Computed values

Compound & Symmetry & Case & Method & Remark & Highest optical phonon frequency at Γ [cm^-1] & experimental value \\
\hline
cubic Ni$_2$Si & Fm$\bar{3}$m, No. 225 & - & PET-OMat-S (machine-learned potential) & without LO-TO splitting & 393 & - \\
tetragonal LiAg$_2$NbSe$_4$ & P$\bar{4}$2m, No. 111 & - & DFT-r2SCAN & without LO-TO splitting & 398 & - \\
CuAl & Pm-3m & - & PET-OMat-S (machine-learned potential) & without LO-TO splitting & 247 & - \\
monoclinic MgCdZn$_4$O$_6$ & Cm, No. 8 & - & MACE-MPA-0 (machine-learned potential) & without LO-TO splitting & 511 & - \\
tetragonal Cs$_3$AlF$_6$ & I4/m, No. 87 & - & PET-MAD-S 1.6 (machine-learned potential) & without LO-TO splitting & 552 & - \\
trigonal CdHgSSe & P3m1, No. 156 & - & Stillinger-Weber (force field) & without LO-TO splitting & 344 & - \\
hexagonal TiMo$_2$ & P6$_3$/mmc, No. 194 & - & DFT-PBEsol & without LO-TO splitting & 349 & - \\
rhombohedral CaTiCl$_6$ & R$\bar{3}$, No. 148 & - & DFT (LDA) & without LO-TO splitting & 340 & - \\
trigonal Ti$_5$Cu$_3$Pt$_2$ & P3m1, No. 156 & - & PET-OMat-S (machine-learned potential) & without LO-TO splitting & 280 & - \\
Ag2ZnGeS4 & I-42m & - & PET-OMAD-S (machine-learned potential) & without LO-TO splitting & 365 & - \\
phenanthrene (C$_{14}$H$_{10}$) & - & - & rVV10 & without LO-TO splitting & 3130 & highest zone-centre phonon 3088 cm⁻¹ (295 K, Raman scattering) \\
BaV3O8 & C2/m & - & SevenNet-0 (machine-learned potential) & without LO-TO splitting & 939 & - \\
Cs2TlCl5 & I4mm & - & PET-OMat-S (machine-learned potential) & without LO-TO splitting & 261 & - \\
rhombohedral In$_3$Al$_2$P$_4$As & R3m, No. 160 & - & GFN1-xTB (tight binding) & without LO-TO splitting & 389 & - \\
Nb2MoNi & Fm-3m & - & DFT-HSE06 & without LO-TO splitting & 231 & - \\
CH4 & I-43m & at 1.5 GPa & rVV10 & without LO-TO splitting & 3086 & - \\
trigonal W$_2$CoPt$_2$Si$_4$ & P3m1, No. 156 & - & SevenNet-l3i5 (machine-learned potential) & without LO-TO splitting & 439 & - \\
orthorhombic Au$_3$Sn & Pmmn, No. 59 & - & DFT-HSE06 & without LO-TO splitting & 133 & - \\
cubic Cd$_3$In & Pm$\bar{3}$m, No. 221 & - & DFT-PBEsol & without LO-TO splitting & 123 & - \\
rhombohedral GeMg$_3$O$_4$ & R$\bar{3}$m, No. 166 & - & SevenNet-0 (machine-learned potential) & without LO-TO splitting & 577 & - \\
tetragonal NpIr$_2$Si$_2$ & P4/nmm, No. 129 & +0.75% uniaxial strain along [001] & PET-OMat-S (machine-learned potential) & not the ground state; without LO-TO splitting & 431 & - \\
tetragonal Gd$_2$Li$_2$In & P4/mbm, No. 127 & - & DFT-PBEsol & without LO-TO splitting & 402 & - \\
cubic Ba$_2$IrZnSe$_6$ & Fm$\bar{3}$m, No. 225 & - & MACE-MPA-0 (machine-learned potential) & without LO-TO splitting & 197 & - \\
rhombohedral Sc$_4$RhCu$_2$Al & R$\bar{3}$m, No. 166 & - & PET-OMat-S (machine-learned potential) & without LO-TO splitting & 301 & - \\
hexagonal Mn$_3$SnGe$_2$ & P6/mmm, No. 191 & - & DFT (LDA) & without LO-TO splitting & 328 & - \\
W2Co3Ag3 & Amm2 & - & PET-OMat-S (machine-learned potential) & without LO-TO splitting & 254 & - \\
triclinic C$_{32}$H$_{34}$N$_2$O$_2$S$_2$ & P$\bar{1}$, No. 2 & at 3 GPa & rVV10 & without LO-TO splitting & 3187 & - \\
tetragonal Mn$_2$Fe$_3$Pt$_5$ & P4/mmm, No. 123 & - & MACE-MPA-0 (machine-learned potential) & not the ground state; without LO-TO splitting & 244 & - \\
tetragonal Y$_3$ZrRh$_4$ & P4/mmm, No. 123 & - & PET-OMAD-S (machine-learned potential) & without LO-TO splitting & 215 & - \\
Li6AsBi & P-6m2 & - & DFT (LDA) & without LO-TO splitting & 470 & - \\
tetragonal Pd$_3$Co$_3$Pt$_2$Ni$_2$ & P4mm, No. 99 & - & EAM (force field) & without LO-TO splitting & 255 & - \\
cubic HfCu$_4$Cd & F$\bar{4}$3m, No. 216 & - & DFT-PBEsol & without LO-TO splitting & 328 & - \\